Calculated properties

Within DFT-HSE06, monoclinic tantalum oxydichloride (#12) is found to have a magnetic moment of 0.00 Bohr magnetons per atom. Within r2SCAN+rVV10, orthorhombic Cu2K2PTe (#59) is found to have a mass per unit volume of 4.01 g/cm^3, a decomposition energy (negative if stable) of 167 meV/atom, a cohesive energy of 3.19 eV/atom and an electronic DOS g(E_F) of 0.36 per eV per atom. Within r2SCAN+rVV10, monoclinic lead carbodiimide (#12) is found to have a cell volume per atom of 16.2 Å³ per atom. When PbCN2 (Pna21) is measured, the volume is 15.75 Å³/atom (diffraction). tetragonal ErB2C2 (#127) was studied in linear response in r2SCAN, where its electron-phonon coupling constant λ equals 0.52. AuTeSe (P2/c) was studied in r2SCAN+rVV10, for the best-conducting or the mean polarisation, where its ħω_p of the lowest plasmon (most conductive polarisation or polarisation average) equals 18.35 eV. SnBrF (Aem2) was studied in DFT-r2SCAN, where its ε_inf equals 4.77. Within r2SCAN+rVV10, tetragonal YC2 (I4/mmm) is found to have a mass per unit volume of 4.53 g/cm^3, a decomposition energy (negative if stable) of 49 meV/atom, a cohesive energy of 6.97 eV/atom and an electronic DOS g(E_F) of 0.24 per eV per atom. In experiments on YC2 (I4/mmm), the density is 4.528 g/cm³ (CaC2 type) and the cohesive energy is 6.81 eV per atom (tetragonal, atomization energy from thermochemical data at 298 K). SnP (I4mm) was studied in DFT-r2SCAN, where its formation energy from the elements equals -0.01 eV/atom. Be2B3P7O24 (P-4) was studied in r2SCAN+rVV10, where its ε(0) equals 3.8. Within DFT-r2SCAN, tetragonal WNa2S4 (#121) (remark: without LO-TO splitting) is found to have a top zone-centre optical mode of 476 cm-1. Within r2SCAN+rVV10, Ca2PdH5 (Immm) is found to have a magnetic moment of 0.00 Bohr magnetons per atom. Within r2SCAN+rVV10, orthorhombic TaCo2Te2 (#62) is found to have a formation energy from the elements of -0.25 eV/atom. rhombohedral LuCsS2 (#166) was studied in DFT-HSE06, where its calculated direct gap E_g^dir equals 3.75 eV. hexagonal Pd2Sr2SiP (#187) (wavelength: 633, thickness: 10) was studied in DFT-r2SCAN, where its b* value equals 6, its metric chroma (C*) equals 6, its flat-surface solar absorptance equals 41 %, its light transmittance τ_v for a 10-nm-thick layer equals 55 % and its energy width of the hyperbolic regime equals 1.56 eV. Within DFT-HSE06, monoclinic calcium wolframate (#13) is found to have a calculated bandgap energy of 4.97 eV. monoclinic PtPdSeBr2 (#8) was studied in r2SCAN+rVV10, where its cell volume per atom equals 24.2 Å³ per atom. monoclinic VCa2N3 (#15) was studied in r2SCAN+rVV10, where its mass per unit volume equals 3.47 g/cm^3, its decomposition energy (negative if stable) equals -143 meV/atom and its cohesive energy equals 5.42 eV/atom. monoclinic NaTiO5P (#9) was studied in at 0 K, r2SCAN, where its largest clamped electro-optic coefficient equals 56.11 pm/V, its constant-strain EO figure of merit n³r in the most favorable direction equals 516.4 pm/V and its highest ratio of constant-strain n³r to relative permittivity along the field equals 17.15 pm/V. Yb2TlGe2 (P4/mbm) was studied in PBEsol, at 300 K with vibrations, where its atomic volume at 300 K with phonon contributions (PBEsol) equals 23.16 Å³ per atom. Within r2SCAN+rVV10, rhombohedral CuRb3Se2 (#167) is found to have a magnetic moment of 0.00 Bohr magnetons per atom. Within DFT-PBEsol, tetragonal Tl3MgBa (#119) is found to have a cell volume per atom of 30.4 Å³ per atom. trigonal bismuth tellurium iodide (#156) was studied in HSE06+D3, where its calculated direct gap E_g^dir equals 1.56 eV, its mass per unit volume equals 7.21 g/cm^3 and its decomposition energy (negative if stable) equals -21 meV/atom. Measurements on BiTeI (P3m1) find a density of 6.91 g/cm³. Measurements on BiTeI (P-3m1) find a band gap of 0.38 eV. monoclinic YBrCl6 (#15) was studied in r2SCAN+rVV10, where its formation energy from the elements equals -1.35 eV/atom. Within r2SCAN+rVV10, rhombohedral GaScZnO4 (#160) is found to have a cell volume per atom of 11.2 Å³ per atom. Within DFT-r2SCAN, matlockite (PbClF) (P4/nmm) is found to have a formation energy from the elements of -2.04 eV/atom. Experimentally, it has a formation enthalpy of -534 kJ/mol (tetragonal). Li2LaInTe4 (I-42m) was studied in r2SCAN+rVV10, where its cell volume per atom equals 29.7 Å³ per atom. Within DFT-r2SCAN, monoclinic barium samarium tantalate (#12) is found to have a formation energy from the elements of -3.42 eV/atom. Within DFT-HSE06, rhombohedral caesium tin bromide (#167) is found to have a calculated direct gap E_g^dir of 0.96 eV. Within DFT-PBE, WC-type rhenium monocarbide is found to have a mass per unit volume of 16.30 g/cm^3, a decomposition energy (negative if stable) of 219 meV/atom, a cohesive energy of 7.63 eV/atom and an electronic DOS g(E_F) of 0.39 per eV per atom. tetragonal Ga3PtBa (#107) was studied in r2SCAN+rVV10, where its flat-surface solar absorptance equals 34 %, its −Re(ε)/Im(ε) at a wavelength of 633 nm equals 0.84, its R(633 nm) equals 70 %, its daylight transmittance at a film thickness of 10 nm equals 30 % and its reflectivity difference ΔR between polarisations at λ = 633 nm equals 7 points. cubic AlIrLi2 (#216) was studied in DFT-PBE, where its mass per unit volume equals 7.24 g/cm^3, its decomposition energy (negative if stable) equals -10 meV/atom, its cohesive energy equals 3.97 eV/atom and its electronic DOS g(E_F) equals 0.29 per eV per atom. Within DFT-r2SCAN, tetragonal Pb3Cd2 (#139) is found to have a formation energy from the elements of 0.04 eV/atom.